crystal; symmetry; method; volume [Å³/atom]; experiment
Nb6Ni8Be15; Fm-3m, cubic; r2SCAN meta-GGA; 10.4; -
lithium magnesium nitride (LiMgN); P42/mmc, tetragonal; r2SCAN+rVV10; 10.2; -
Pb2TiVO6; Pmm2; r2SCAN+U; 13.5; -
germanium(II) telluride (GeTe); P63/mmc, hexagonal; r2SCAN+D4; 26.6; GeTe (Fm-3m): volume 27.16 Å³/atom (diffraction)
BaCuN; C2/c, monoclinic; r2SCAN meta-GGA; 20.6; volume 20.67 Å³/atom (diffraction)
Tl2NiCl5; P4/mmm, tetragonal; r2SCAN+U; 27.9; -
V2Se; P4/nmm; r2SCAN meta-GGA; 16.4; -
La4P3; I-43d, cubic; DFT (PBEsol); 25.0; -
NaCrI3; Pnma, orthorhombic; r2SCAN+rVV10; 31.4; -
Cs2LaReO6; Fm-3m, cubic; r2SCAN meta-GGA; 16.5; -
NaYCu2O4; Cmmm, orthorhombic; r2SCAN+rVV10; 11.3; -
Mg7Bi; P-6m2; DFT (PBE); 23.9; -
baria (BaO); I41md, tetragonal; r2SCANh; 20.2; -
monoclinic Sr2ScSbO6; -; r2SCAN meta-GGA; 13.0; -
MgCoMnF6; Pnc2; r2SCAN+U; 11.7; -
AcPO4; P6222, hexagonal; r2SCAN meta-GGA; 17.6; -
Hf2WTc3; Ama2, orthorhombic; r2SCAN meta-GGA; 17.1; -
Lu6NiTl2; Immm, orthorhombic; r2SCAN meta-GGA; 25.6; -
SrCaNb2O6; R3, rhombohedral; DFT (PBEsol); 13.5; -
Sc5FeSb3; P63/mcm, hexagonal; r2SCAN meta-GGA; 21.2; -
VRu3H3; P3m1, trigonal; r2SCAN meta-GGA; 8.5; -
Lu2SiO4S; P4/nmm, tetragonal; DFT (PBE); 14.9; -
CaThF6; P-6; r2SCAN meta-GGA; 14.8; -
beryllium silicon nitride (BeSiN2); Cm, monoclinic; HSE06 hybrid DFT; 8.3; BeSiN2 (Pna21): volume 8.36 Å³/atom (diffraction)